Calculated properties

Sb (Cmmm) was studied in WC, where its theoretical E$_{g}$ equals 0.00 eV. Experimentally, Sb (amorphous) has a band gap of 0.1 eV.
trigonal BaNa$_{2}$S$_{2}$ (P-3m1) (cell parameters taken from BaAg$_{2}$S$_{2}$) was studied in HSE06@PBE, where its theoretical direct band gap equals 4.315 eV.
Within DFT (PBEsol), hexagonal LaPd$_{2}$Si$_{3}$ (P6/mmm) (cell parameters taken from LaPd$_{2}$Ga$_{3}$) is found to have a minimum optical phonon frequency ω$_{min}$ at the Γ point (imaginary modes negative) of 42.25 cm^-1.
Within SevenNet-l3i5 (machine-learned potential), trigonal HfZrTiN$_{3}$ (P3m1) (+1% uniaxial deformation along [0001], cell otherwise fixed) is found to have a strain energy per atom of 1.402 meV per atom and a uniaxial stress (tension positive) of 3.994 GPa.
orthorhombic HfSi$_{2}$O$_{6}$ (C222) was studied in DFT (PBEsol) (remark: doubtful), where its orientationally averaged effective hole mass (harmonic average) equals 1.955 m_0.
zinc-blende CdS (F-43m) (ε$_{biax}$ = +1.5% in the (110) plane, all other strains zero) was studied in Stillinger-Weber (force field), where its strain energy per atom equals 5.159 meV per atom and its mean in-plane stress (negative in compression) equals 2.162 GPa.
tetragonal Fe$_{2}$CoPt$_{5}$Ni$_{2}$ (P4mm) (biaxial ε$_{∥}$ = +1%, (100) plane) was studied in DFT (PBE), where its volume equals 13.8 A^3/atom.
triclinic Y$_{2}$Ga$_{2}$AlInN$_{6}$ (P1) (biaxial ε$_{∥}$ = +0.8%, (001) plane) was studied in DFT (PBE), where its orientationally averaged effective hole mass (harmonic average) equals 1.562 m_0, its strain energy per atom equals 1.365 meV per atom and its mean in-plane stress (negative in compression) equals 1.952 GPa.
Within RPBE, rock-salt HfN (Fm-3m) is found to have a volume of 12.0 A^3/atom. Measurements on HfN (Fm-3m) find a volume of 11.53 Å³/atom (diffraction).
Within DFT (PBEsol), monoclinic ordered Sn$_{0.5}$Ge$_{0.5}$ (C2/m) (biaxial ε$_{∥}$ = +1.5%, (001) plane) is found to have a longest center-to-vertex distance in the Sn coordination polyhedron of 3.645 angstrom and a strain component in the direction normal to (001) of -1.026 %.
In3GaTeSe3 (Cm) (-1% uniaxial strain along [001]) was studied in optB86b-vdW (remark: doubtful: the gap is so narrow that the bands may be inverted), where its electron effective mass m* equals 0.07 m_0.
hexagonal ordered Si$_{0.5}$Ge$_{0.5}$ (P6$_{3}$/mmc) was studied in PW91, where its bulk modulus B$_{0}$ equals 71 GPa.
Within DFT (PBE), tetragonal VNbN$_{2}$ (P4/mmm) is found to have a ΔE$_{f}$ of -0.93 eV per atom.
Pt3Pd5 (Cmm2) (-1% biaxial strain in the (001) plane) was studied in MACE-MPA-0 (machine-learned potential), where its strain energy per atom equals 2.879 meV per atom and its mean in-plane stress (negative in compression) equals -2.982 GPa.
Within LAK, spinel Sn$_{3}$N$_{4}$ is found to have a volume of 13.4 A^3/atom.
hexagonal In$_{5}$AgTe$_{3}$ (P-62m) was studied in DFT (PBEsol), where its DOS near E$_{F}$ (about ±0.2 eV) equals 0.363 states/eV per atom.